Computed values

- ordered Ga0.5Al0.5P0.5As0.5 [P3m1, #156], -1% biaxial strain in the (0001) plane: GFN1-xTB (tight binding) volume per atom 22.1 Å³ per atom
- Sc7AlN8 [C2/m]: MACE-MPA-0 (machine-learned potential) ΔEf -1.83 eV atom⁻¹
- simple cubic antimony, at 4.5 GPa: rSCAN calculated energy band gap 0.00 eV [experiment: Sb (amorphous) at ambient pressure: band gap = 0.1 eV]
- α-titanium [P63/mmc, #194], +1% uniaxial strain along [1-100]: GFN1-xTB (tight binding) min. optical phonon freq. at Γ (imag. as negative) 152.0 1/cm
- Pb2TiSnO6 [P4/mmm, #123]: SevenNet-l3i5 (machine-learned potential) (remark: without LO-TO splitting) top zone-centre optical mode 733 1/cm
- TiO2(B) [C2/m], +0.8% biaxial strain in the (001) plane: LDA volume per atom 11.7 Å³ per atom [experiment: unstrained TiO2 (P42/mnm): volume = 10.41 Å³/atom (diffraction)]
- MgSb2O6 [Cmmm]: r²SCAN (remark: doubtful) directionally averaged hole effective mass (harmonic mean) 2.941 m₀
- VTa3Si4 [Pmmm]: PET-OMat-S (machine-learned potential) bulk modulus 168 GPa
- RuNiSi4 [R-3m, #166], at 4 GPa: vdW-DF-cx density of electronic states g(E) within roughly 0.2 eV on either side of the Fermi level 0.340 states/eV per atom
- indium monosulfide [Pnma, #62]: WC calculated energy band gap 0.00 eV [experiment: InS (Pnnm): band gap = 1.9 eV (single crystal, 300 K, optical measurements)]
- Ca2Pd3Ge [R-3m, #166]: PBE lattice constant a 5.667 Å, length of lattice vector c 12.41 Å, density 6.812 g/cm3, mean nearest-neighbour (NN) spacing 2.767 Å [experiment: a = 5.619, c = 12.167 Å (single crystal, single-crystal X-ray diffraction)]
- Cu3Au-type Nb3Si: PBEsol (remark: doubtful: the k-mesh, or the interpolation on it, may be too coarse) density of electronic states g(E) within roughly 0.2 eV on either side of the Fermi level 0.934 states/eV per atom, average Fermi velocity 3.050 10⁵ m/s
- Ag3Cu3Sn2 [Pmm2], -3% biaxial strain in the (001) plane, other dimensions held: PBEsol (remark: doubtful: the k-mesh, or the interpolation on it, may be too coarse) density of electronic states g(E) within roughly 0.2 eV on either side of the Fermi level 0.260 states/eV per atom
- dicobalt silicide [Fm-3m, #225], spins alternating (111) planes: PBE (remark: doubtful) density of electronic states g(E) within roughly 0.4 eV on either side of the Fermi level 1.284 states/eV per atom
- rock-salt chromium mononitride [Fm-3m, #225]: PBEsol (remark: not the ground state) net magnetization 1.19 μB/atom
- NaYBi6 [P4/mmm], at 6 GPa: PBEsol density of electronic states g(E) within roughly 0.2 eV on either side of the Fermi level 0.444 states/eV per atom